Simulation summary

PBE+D3(BJ) predicts that zinc-blende GaP (F-43m) has a mh* (harmonic average over directions) of 0.214 m_e. Measurements on it find a hole mass of 0.6 m_e (single value).
DFT (PBEsol) gives TiSi2C3 (P3m1) (+1.5% biaxial strain in the (0001) plane) a total energy per atom referenced to zero strain of 6.592 meV per atom and a mean biaxial stress (tension positive) of 6.529 GPa.
optB86b-vdW gives SnV3 (Pm-3n, cubic) (at the lattice parameters of V3Ge) a net magnetic moment μ of 0.0 μB per atom.
PET-OMAD-S (machine-learned potential) predicts that cubic Sn3Y has a Poisson's ratio νH in the Hill approximation of 0.428, a vL (polycrystal) of 3.133 km/s, a transverse sound velocity vt of the polycrystalline aggregate of 1.111 km/s and an elastic-constant Debye temperature TD of 128.4 K. As measured, it has a Debye temperature of 210 K (calorimetric).
GW (G₀W₀@PBE) gives NaNCO (R3m, rhombohedral) a theoretical energy band gap of 7.7 eV.
PBEsol on HSE06 bands+SOC gives GaInScN3 (P3m1, trigonal) a direction-averaged μe at 300 K of 272.9 cm² V⁻¹ s⁻¹, a basal-plane electron mobility at 300 K of 261.8 cm² V⁻¹ s⁻¹, an electron mobility along the c axis at 300 K of 295.1 cm² V⁻¹ s⁻¹, a mean μe in the strained plane at 300 K of 261.8 cm² V⁻¹ s⁻¹, an out-of-plane component of the electron mobility μn under in-plane strain (300 K) of 295.1 cm² V⁻¹ s⁻¹ and a directionally averaged hole mobility at 300 K of 81.75 cm² V⁻¹ s⁻¹.
DFT (PBEsol) predicts that Li2SiN2 (I4/mmm, tetragonal) (at the lattice parameters of Li2CN2) has an average electron effective mass of 0.29 m_e.
DFT (LDA) gives VTiSi2 (P4/mmm, tetragonal) an E_f of -0.3 eV atom⁻¹.
DFT (r2SCAN) predicts that TiTa3C4 (P4/mmm, tetragonal) has an E_f of -0.9 eV atom⁻¹.
DFT (PBE) gives hcp lithium (P63/mmc, hexagonal) a N(E) within ~0.4 eV of EF of 0.468 states/eV per atom.
DFT (PBEsol) gives AlB3N4 (P-43m, cubic) (under +2.25% shear between [110] and [001]) a ⟨dNN⟩ of 1.624 Å, a shortest B nearest-neighbour distance of 1.601 Å and a longest B–X distance (X = first-shell neighbor) of 1.634 Å.
DFT (PBEsol) predicts that 3R-copper aluminum oxide has an elastic tensor component C33 of 581.0 GPa, an elastic tensor component C44 of 37.95 GPa, a Poisson's ratio νH in the Hill approximation of 0.304, a vL (polycrystal) of 7.545 km/s, a transverse sound velocity vt of the polycrystalline aggregate of 4.004 km/s and an elastic-constant Debye temperature TD of 619.9 K.
DFT (r2SCAN) predicts that CuAu-type BiNa has an avg. Fermi velocity vF of 11.08 10⁵ m/s.
DFT (PBE) gives CuAu-ordered GaInSb2 an elastic-constant Debye temperature TD of 210.6 K.
hybrid DFT (HSE06) gives Pb3BaSe4 (Pm-3m, cubic) a theoretical energy band gap of 1.1 eV.
DFT (PBEsol) predicts that In2PdLi (Fm-3m, cubic) has an incompressibility of 83 GPa.